Calculated properties

When orthorhombic Al<sub>2</sub>InAs<sub>3</sub> (No. 44) is calculated with r²SCAN, the speed of sound (shear waves, polycrystal) is 2.973 km s⁻¹ and the Debye temperature (elastic) is 338.6 K.
We ran PBEsol+SOC on ScRh5Sb (P4/mmm) and found that its mean atomic volume is 16.0 Å^3/atom.
We ran PBEsol on cubic InZr<sub>3</sub>N (No. 221) and found that its formation energy is -0.99 eV per atom.
When CdS (greenockite, P63mc) is measured, the band gap is 2.4 eV. We ran SG4 on trigonal CdS (No. 156) and found that its computed E<sub>g</sub>^dir is 1.045 eV.
When orthorhombic AuAgCs<sub>8</sub>Br<sub>6</sub> (No. 71) is calculated with HSE06, the computed bandgap is 2.77 eV.
When rhombohedral Pd<sub>5</sub>Co (No. 155) is calculated with TASK (remark: doubtful: the run may have ended in a false, metastable or unconverged electronic or spin state), the N(E) within ~0.2 eV of E<sub>F</sub> is 1.024 states/eV per atom, the near-E<sub>F</sub> spin polarization is -73.69 % and the maximum local spin moment is 2.382 μ_B.
As measured, Te (P3121) at ambient pressure has a volume of 33.99 Å³/atom (diffraction). We ran PBEsol on Te (Pm-3m) (at 1.5 GPa) and found that its mean atomic volume is 30.5 Å^3/atom.
We ran r²SCAN on trigonal Fe<sub>3</sub>SrBa<sub>2</sub>O<sub>9</sub> (No. 164) (+2.25% shear strain between [11-20] and [1-100]) (remark: doubtful: the cells may differ in a second way, such as a distortion that only some of them made, so their differences needn't come from the stated change) and found that its N(E) within ~0.4 eV of E<sub>F</sub> is 0.140 states/eV per atom, its near-E<sub>F</sub> spin polarization is 35.90 %, its maximum local spin moment is 3.317 μ_B, its E<sub>strained</sub> − E<sub>unstrained</sub> is 0.953 meV atom⁻¹ and its shear component of the stress tensor is 2.042 GPa.
We ran PET-MAD-S 1.6 (machine-learned potential) on tetragonal RhTa<sub>4</sub> (No. 87) (-1.5% biaxial strain in the (001) plane) and found that its E<sub>strained</sub> − E<sub>unstrained</sub> is 4.919 meV atom⁻¹ and its half-trace of the in-plane stress tensor (compression negative) is -3.239 GPa.
When CuAl5Se8 (F-43m) is calculated with M06-SX, the computed E<sub>g</sub>^dir is 2.061 eV.
We ran HSE06+D3 on tetragonal HgF (No. 139) (at 0.5 GPa) and found that its lowest zone-center optical phonon frequency (negative if imaginary) is 37.10 1/cm.
When tetragonal Bi<sub>2</sub>Ni<sub>2</sub>SrBa<sub>3</sub>O<sub>12</sub> (No. 115) is calculated with r²SCAN, the mean atomic volume is 13.4 Å^3/atom.